First-principles data

formula; symmetry; case; functional; volume [Å³/atom]; experiment
AlGa2LuO6; Cm, monoclinic; at 3 GPa; PET-OMat-S+D3(BJ) (machine-learned potential); 11.5; -
TiCo2PtSi4; Pm; -2% uniaxial strain along [100]; PET-OMat-S (machine-learned potential); 13.6; -
CMoNNb; R3m, rhombohedral; at 12 GPa; DFT (PBE); 10.5; -
BeP2Si; P-6m2, hexagonal; -; rev-vdW-DF2; 16.5; -
GeMg2S4Zn; P4mm, tetragonal; -; r2SCAN meta-GGA; 17.8; -
BaNiO6SrW; F-43m, cubic; +1.6% uniaxial strain along [001]; DFT (PBEsol); 12.6; -
NiPt; R-3m, rhombohedral; -; DFT (PBE); 13.6; -
AlAsGa3N3; Cm, monoclinic; -; DFT (PBE); 14.1; -
ScAlO3; R3c; +0.8% biaxial strain in the (0001) plane; PET-MAD-S 1.6 (machine-learned potential); 9.9; unstrained ScAlO3 (Pnma): volume 9.30 Å³/atom (293 K, diffraction)
AgCoO2; R-3m; -; DFT-LDA; 10.1; -
AlInPSb; P3m1, trigonal; -; DFT (PBEsol); 27.2; -
dicesium selenide; P21/c, monoclinic; -; PBE+D3(BJ); 43.4; -